Computed values

Within DFT-HSE06, BeCd4S5 [I-4] (+1.5% biaxial strain in the (001) plane) is found to have a calculated direct band gap of 2.526 eV, a m_h* (harmonic average over directions) of 0.458 m0, an E_strain of 1.913 meV atom⁻¹ and an average in-plane normal stress (+ tensile, − compressive) of 0.994 GPa.

thortveitite (Sc₂Si₂O₇) (at 2.5 GPa) was studied in HLE17, where its calculated direct band gap equals 4.768 eV.

NaBiTi2O6 [R3] (-2.4% biaxial strain in the (0001) plane) was studied in DFT-r2SCAN, where its calculated direct band gap equals 3.128 eV. In the lab, unstrained Bi0.5Na0.5TiO3 (rhombohedral perovskite, R3c) shows a band gap of 3.3 eV.

CdI2-type HfS₂ was studied in rev-vdW-DF2, where its calculated direct band gap equals 1.793 eV.

Within DFT-r2SCAN, AlScLa₂O₆ [R3̄, rhombohedral] is found to have a calculated direct band gap of 4.953 eV.

Within DFT-r2SCAN, MoV₂O₈ [Cmm2, orthorhombic] (+1% biaxial strain in the (010) plane) is found to have a calculated direct band gap of 1.605 eV.

ordered Cd₀.₅Hg₀.₅BeS₂ [I4̄2m, tetragonal] was studied in DFT-HSE06, where its calculated direct band gap equals 2.681 eV and its m_h* (harmonic average over directions) equals 0.422 m0.

BaTiO3 [Amm2] (+1.5% shear strain between [010] and [100]) was studied in revTPSS (remark: doubtful: this method may have relaxed the cell to another structure than the given one), where its calculated direct band gap equals 1.883 eV. In the lab, unstrained BaTiO3 (tetragonal, P4mm) shows a smallest direct gap of 3.05 eV (single crystal, 298 K, from k^2 extrapolation, optical absorption edge).

Within DD-RSH-CAM, K₂TeAt₆ [I4/m, tetragonal] is found to have a calculated direct band gap of 2.191 eV.

Within DFT-r2SCAN, Be4Mg2SeTe5 [Cm] (at 1 GPa) is found to have a calculated direct band gap of 2.590 eV.

Li2Bi2ZrO4Se2 [I4/mmm] was studied in SCAN0, where its calculated direct band gap equals 3.776 eV.

Within DFT-PBEsol, GeC [P3m1] (at 10 GPa) is found to have a calculated direct band gap of 3.278 eV.

ordered Al₀.₅Ga₀.₅N [P3m1, trigonal] (-2.4% uniaxial strain along [0001]) was studied in HSE06@PBE, where its calculated direct band gap equals 4.307 eV.

ferroelectric TaLiO₃ was studied in GW (G₀W₀@PBEsol), where its calculated direct band gap equals 5.431 eV. In the lab, TaLiO3 (R3c) shows a smallest direct gap of 4.9 eV (298 K).

Within PBEsol0, Al₃Ga₃Sb₂PAs₃ [Cm, monoclinic] (-1.5% uniaxial strain along [100]) is found to have a calculated direct band gap of 2.409 eV.

TiCaGe₂O₇ [C2, monoclinic] (+1% biaxial strain in the (001) plane, other dimensions held) was studied in vdW-DF-C09, where its calculated direct band gap equals 3.183 eV.

Within DFT-r2SCAN, CuBSSe [Cc, monoclinic] is found to have a calculated direct band gap of 1.655 eV.

rock-salt YN was studied in RS-DDH, where its calculated direct band gap equals 1.302 eV. In experiments on it, the smallest direct gap is 1.45 eV (powder, optical absorption edge).

Within GLLB-SC, TaNaF₆ [P4₂/mcm, tetragonal] (+4.5% shear strain between [001] and [110]) is found to have a calculated direct band gap of 10.02 eV.

HfZrS4 [P-3m1] was studied in GW (G₀W₀@PBEsol), where its calculated direct band gap equals 2.490 eV.

ordered W₀.₂₅Mo₀.₇₅S₀.₂₅Se₁.₇₅ [P3m1, trigonal] was studied in rVV10, where its calculated direct band gap equals 0.765 eV.

ordered Cd₀.₇₅Mg₀.₂₅S₀.₅Te₀.₅ [Pmm2, orthorhombic] was studied in DD-RSH-CAM, where its calculated direct band gap equals 1.876 eV.

Within EV93, LiCs₂NF₆ [Fm3̄m, cubic] (at 3 GPa) is found to have a calculated direct band gap of 3.152 eV.

InBPSb [P3m1, trigonal] was studied in PBE0-1/3, where its calculated direct band gap equals 2.461 eV.